Simulation summary

Task: estimate the PET-MAD-S 1.6 (machine-learned potential) result for HfGeO4 (Pmn21) (-0.8% equibiaxial strain in (001)).
Answer: strain energy Es 0.711 meV atom⁻¹ and mean biaxial stress (tension positive) -0.802 GPa

Task: estimate the GFN1-xTB (tight binding) result for hcp Ir (P63/mmc).
Answer: V/N 15.4 Å³/atom
Experiment gives Ir (Fm-3m) a volume of 14.15 Å³/atom (diffraction).

Q: What does PET-OMAD-S (machine-learned potential) give for HfN (P63/mmc) (started as P63/mmc)?
A: The V/N is 11.3 Å³/atom.
Measurements on HfN (Fm-3m) find a volume of 11.53 Å³/atom (diffraction).

Q: What does MACE-MPA-0 (machine-learned potential) give for InGa2P3 (I-4m2) (ε_[100] = -2.4%, uniaxial)?
A: The V/N is 22.5 Å³/atom.

Q: What does r2SCAN meta-GGA give for KNa2BN2 (I4/mmm)?
A: The V/N is 15.1 Å³/atom.

Q: What does GGA-PBEsol give for a sheet of Zr3Cl4F2 (+1.5% uniaxial strain in its plane, at right angles to a shortest lattice vector)?
A: The ionisation energy is 4.04 eV.

Q: What does GGA-PBE give for BaCaF4 (R-3m)?
A: The V/N is 17.2 Å³/atom.

Task: estimate the PET-OMat-S (machine-learned potential) result for Rh2NiCu (Cm).
Answer: lowest zone-centre optic mode frequency (negative when imaginary) 100.5 cm^-1

Task: estimate the GGA-PBE result for Mg3Co2Ga7 (C2/c).
Answer: magnetization M 0.00 μB/atom

Task: estimate the SevenNet-0 (machine-learned potential) result for ZrSn2HfO8 (I-4).
Answer: V/N 11.8 Å³/atom

Task: estimate the HSE06@PBE result for Ga3AlP2As2 (Pmm2) (ε_[001] = +2%, uniaxial).
Answer: theoretical lowest direct bandgap 1.773 eV

Task: estimate the GGA-PBEsol result for Na2Cu2MoO6 (C2).
Answer: V/N 12.2 Å³/atom